Simulation summary

Crystal & Symmetry & System & Theory & Remark & Result & measured \\
\hline
TiMo3Si2C6 & P3m1 & +1.5% uniaxial strain along [0001] & DFT (PBEsol) & - & mean density of states in a window of roughly ±0.4 eV centred on E$_F$ 0.425 states/eV per atom; energy relative to the unstrained structure 2.695 meV/atom; longitudinal stress in uniaxial tension (+) or compression (−) 4.631 GPa & - \\
Zr$_2$Hf$_2$C & P-3m1, No. 164 & - & HSE06 hybrid DFT & - & formation energy from the elements -0.43 eV atom⁻¹ & - \\
LuRb$_2$CsI$_6$ & R3, No. 146 & - & rev-vdW-DF2 & - & atomic volume 51.4 Å³ per atom & - \\
AgNiCo & I4mm, No. 107 & - & r2SCAN meta-GGA & - & formation energy from the elements 0.26 eV atom⁻¹ & - \\
GaAlZnO$_4$ & Imma, No. 74 & - & MACE-MPA-0 (machine-learned potential) & - & mixing energy relative to ZnGa$_2$O$_4$ and ZnAl$_2$O$_4$ in the Fd-3m structure 9.661 meV/atom & - \\
CsMg$_4$PAs$_2$ & P4/mmm, No. 123 & under 4.5 GPa & DFT (PBEsol) & - & lowest optical phonon frequency at Γ (imaginary shown as negative) 69.95 cm^-1 & - \\
Hf3S2SeTe3 & R3 & - & r2SCAN+D3(BJ) & - & lowest optical phonon frequency at Γ (imaginary shown as negative) 62.85 cm^-1 & - \\
ZnS & P6$_3$mc, No. 186 & +2% (0001) biaxial strain & HSE06 hybrid DFT & - & calculated min. direct gap 3.142 eV & ZnS (sphalerite, F-43m): band gap 3.8 eV (p-type) \\
Ra2YBiO6 & C2/m & - & DFT-LDA & doubtful: it includes the strain energy of another functional's geometry & formation energy from the elements -2.78 eV atom⁻¹ & - \\
ordered Zr$_{0.5}$Ti$_{0.5}$Si & Pmn2$_1$, No. 31 & - & r2SCAN meta-GGA & - & unit-cell parameter a 3.716 Å; b 6.750 Å; cell parameter along the c axis 5.172 Å; theoretical density 4.998 g/cc; mean nearest-neighbor separation 2.534 Å & - \\
ZrNb3C4 & Pmmm & - & HSE06 hybrid DFT & - & lowest optical phonon frequency at Γ (imaginary shown as negative) 89.35 cm^-1 & - \\
Hg$_3$Mg$_3$Se$_4$Te$_2$ & P3m1, No. 156 & - & r2SCAN meta-GGA & without LO-TO splitting & highest-frequency Γ mode without LO–TO splitting 284 cm^-1 & - \\
CoZr$_3$ & Cmcm, No. 63 & - & r2SCAN meta-GGA & - & lowest optical phonon frequency at Γ (imaginary shown as negative) 67.22 cm^-1 & - \\
HgCd$_4$S$_4$Se & R3m, No. 160 & - & HSE06 hybrid DFT & - & calculated E$_g$ 1.06 eV & - \\
SnGe$_2$S$_5$Te & P1, No. 1 & - & r2SCAN+D3(BJ) & - & atomic volume 22.5 Å³ per atom & - \\
HfNBr & Pmmn & - & r2SCAN+D3(BJ) & - & atomic volume 20.9 Å³ per atom & volume 21.12 Å³/atom (diffraction) \\
wurtzite Si$_{0.5}$Ge$_{0.5}$ & P6$_3$mc, No. 186 & under 1.5 GPa pressure & ωB97X & - & calculated E$_g$ 5.20 eV & Si0.5Ge0.5 (alloy, amorphous): optical gap 1.45 eV (film, hydrogenated a-Si,Ge:H, about 50 at.% Ge, glow discharge, Tauc plot) \\
gamma-InSe & R3m & at 2 GPa & HSE06+D3(BJ) & - & calculated E$_g$ 1.18 eV & InSe (γ, R3m) at ambient pressure: band gap 1.26 eV (single crystal, 300 K, direct) \\
Ga4Sb3P & P-43m & - & rev-vdW-DF2 & - & calculated E$_g$ 0.00 eV & - \\
Zr$_3$LuN$_4$ & Cmmm, No. 65 & - & r2SCAN meta-GGA & - & total EPC strength λ 0.669; electronic MFP λ$_e$ (T = 300 K) 5.490 nm & - \\
Be$_2$Hg$_2$SSe$_3$ & P3m1, No. 156 & in the unit cell of Cd$_2$Be$_2$SSe$_3$ & DFT (PBEsol) & without LO-TO splitting & highest-frequency Γ mode without LO–TO splitting 606 cm^-1 & - \\
Cd$_2$PbRb$_2$Se$_4$ & C2/m, No. 12 & - & HISS & - & atomic volume 31.6 Å³ per atom & - \\
ordered Cd$_{0.75}$Zn$_{0.25}$Se & P-43m, No. 215 & under 10 GPa pressure & DD-r2SCANH & - & calculated E$_g$ 2.43 eV & - \\
PdV$_5$ & Cmmm, No. 65 & - & r2SCAN meta-GGA & - & mean density of states in a window of roughly ±0.2 eV centred on E$_F$ 0.857 states/eV per atom; Drude plasma energy ħω_p averaged over directions 4.387 eV; direction-averaged ρλ 9.567 10⁻¹⁶ Ω m² & - \\